First-principles data

Gd2TaNbO8 (space group P2) was studied in GGA-PBEsol, where its strong-absorption onset (α = 10 μm⁻¹) equals 3.949 eV, its reflectance at 589 nm equals 17.43 %, its refractive index n (λ = 589 nm) equals 2.433, its 589 nm extinction coefficient equals 0.000, its refractive index n (λ = 193 nm) equals 2.412 and its 193 nm extinction coefficient equals 1.011.
Ta2ZrSi2 (space group P4/mbm, No. 127) was studied in r²SCAN, where its density of states within about 0.2 eV of the Fermi energy equals 0.208 states/eV per atom.
Within AM05, body-centered cubic Ag (under an applied pressure of 7.5 GPa) is found to have a cell volume per atom of 16 Å³ per atom. In experiments on Ag (Fm-3m) at ambient pressure, the volume is 17.05 Å³/atom (293 K, diffraction).
Within HSE, thortveitite-type In2Ge2O7 (+3% [001]/[010] shear strain) is found to have a calculated smallest valence-to-conduction band gap at the same k-point of 3.884 eV, a hole effective mass (harmonic mean over directions) of 1.386 m_e, an E(ε) − E(0) of 2.586 meV per atom and a shear stress of 2.126 GPa. In the lab, unstrained In2Ge2O7 (C2/m) shows a band gap of 4.43 eV.
Ge2SnTe4 (space group C2/m, No. 12) (under biaxial strain of -0.8% in the (001) plane) was studied in r²SCAN, where its longest center-to-vertex distance in the Te coordination polyhedron equals 3.104 Å and its (001) out-of-plane strain equals 0.795 %.
Within rev-vdW-DF2, Hf3SSe2Te3 (space group P3m1, No. 156) is found to have a density of states within about 0.2 eV of the Fermi energy of 0.240 states/eV per atom.
Cs2AgBiCl6 double perovskite (space group Fm-3m) (-0.75% biaxial strain in the (001) plane) was studied in SevenNet-0 (machine-learned potential), where its cell volume per atom equals 33 Å³ per atom. When unstrained Cs2AgBiCl6 (Fm-3m) is measured, the volume is 31.43 Å³/atom (293 K, diffraction).
kesterite SnZnCu2S4 (under biaxial strain of +1.6% in the (110) plane) was studied in r²SCAN, where its E(ε) − E(0) equals 4.201 meV per atom and its half-trace of the in-plane stress tensor (compression negative) equals 2.155 GPa.
Within r²SCAN, Ru4YSi6 (space group I-42m, No. 121) is found to have a formation energy from the elements of -0.6 eV/atom.
Within MACE-MPA-0 (machine-learned potential), CdPdPtGe2 (space group I-4m2) (remark: doubtful: it relaxed to a cell whose proportions differ from the given one's by over 8%) is found to have a cell volume per atom of 19 Å³ per atom.
Within SOGGA11, GaIn4N5 (space group I-4, No. 82) ((001) plane strained biaxially by +2.4%, remaining dimensions unchanged) is found to have an E(ε) − E(0) of 14.63 meV per atom and a half-trace of the in-plane stress tensor (compression negative) of 6.484 GPa.
Pb4Ge7C5 (space group Pm, No. 6) was studied in GGA-PBEsol, where its cell volume per atom equals 19 Å³ per atom.
Within HSE, Ga4B3As7 (space group R3m, No. 160) (under biaxial strain of -1% in the (0001) plane) is found to have a calculated smallest valence-to-conduction band gap at the same k-point of 1.147 eV, an E(ε) − E(0) of 2.477 meV per atom and a half-trace of the in-plane stress tensor (compression negative) of -2.150 GPa.
RhTi5 (space group C2/m, No. 12) was studied in GGA-PBEsol, where its density of states within about 0.2 eV of the Fermi energy equals 1.429 states/eV per atom.
Within GW (G0W0 from HSE06), WCl6 (space group P-31m) is found to have a calculated VBM–CBM gap of 3.4 eV.
Within r²SCAN, PbS (space group Amm2, No. 38) is found to have a formation energy from the elements of -0.5 eV/atom. When PbS (rocksalt, Fm-3m) is measured, the formation enthalpy is -98.3 kJ/mol (300 K).
AlInCu2O4 (space group P2/m, No. 10) was studied in GGA-PBEsol (remark: doubtful), where its static ε_r equals 9.
BaGeF (space group R-3m) was studied in vdW-DF-cx (remark: doubtful: it includes the strain energy of another functional's geometry), where its formation energy from the elements equals -2.3 eV/atom.
Zn4Rh8CdMgSi2 (space group I4/mmm, No. 139) was studied in SevenNet-l3i5 (machine-learned potential), where its cell volume per atom equals 14 Å³ per atom.
Ga2AlIn3P3Sb3 (space group P31m, No. 157) (same cell size and shape as In3AlGa2As3Sb3) was studied in GGA-PBEsol, where its arithmetic mean of the Voigt and Reuss shear moduli equals 29.07 GPa, its Hill-averaged Young's modulus equals 71.75 GPa, its elastic modulus C11 equals 87.56 GPa, its elastic modulus C12 equals 28.17 GPa, its elastic modulus C13 equals 17.44 GPa and its elastic modulus C33 equals 103.3 GPa.
Bi3CoMn (space group Cmmm, No. 65) (+3.6% [001]/[010] shear strain) was studied in r²SCAN, where its net magnetization equals 0.9 μB per atom.
Within r²SCAN+rVV10, NbCr2InB4 (space group Pmmm) is found to have a formation energy from the elements of -0.3 eV/atom.
Within GGA-PBEsol, trigonal Te is found to have a mass density of 6.611 g cm⁻³, an average nearest-neighbor distance of 2.906 Å, an a of 4.319 Å, a cell length c of 5.953 Å and a ⟨d_NN⟩ (Te site, 6-fold coordination) of 3.201 Å. In the lab, it shows a density of 6.24 g/cm³ (hexagonal-rhombohedral, 293 K) and a = 4.457, c = 5.929 Å (selenium type, hexagonal).
Within rSCAN, Mo2W3N5 (space group Cm, No. 8) (under biaxial strain of +1% in the (001) plane) is found to have a calculated VBM–CBM gap of 0.0 eV.
Sn3Hg2Pb3S8 (space group Cm, No. 8) was studied in GGA-PBEsol, where its mass density equals 7.178 g cm⁻³, its average nearest-neighbor distance equals 2.796 Å, its a equals 26.34 Å, its b lattice parameter equals 4.042 Å, its cell length c equals 7.152 Å and its interaxial angle β in the conventional cell equals 96.48 °.
Within GGA-PBEsol, Ni4Rh (space group I4/mmm, No. 139) is found to have a lowest ω_opt(Γ) (< 0 if imaginary) of 121.0 cm-1.
Within HSE06+D3, N3Cl (space group Cmc21, No. 36) (under an applied pressure of 1 GPa) (remark: doubtful) is found to have a hole effective mass (harmonic mean over directions) of 6.129 m_e.
HfTi3C3 (space group Cmcm, No. 63) was studied in HSE, where its calculated VBM–CBM gap equals 0.0 eV.
Ga4N2AsSb (space group P3m1, No. 156) was studied in GGA-PBEsol, where its density of states within about 0.2 eV of the Fermi energy equals 0.219 states/eV per atom.
ScTaS4 (space group P2/m) (+2.4% biaxial strain in the (100) plane, other dimensions held) was studied in rVV10, where its E(ε) − E(0) equals 11.71 meV per atom and its half-trace of the in-plane stress tensor (compression negative) equals 3.482 GPa.
Zn4AgBa5 (space group P4/mmm, No. 123) was studied in HSE, where its calculated VBM–CBM gap equals 0.0 eV.
Fe2CoPd (space group Cmmm) (+0.5% biaxial strain in the (001) plane) was studied in GGA-PBEsol, where its a equals 5.604 Å, its b lattice parameter equals 12.86 Å, its cell length c equals 2.703 Å, its mass density equals 9.449 g cm⁻³, its average nearest-neighbor distance equals 2.434 Å and its shortest Pd–neighbor distance in the first coordination shell equals 2.603 Å.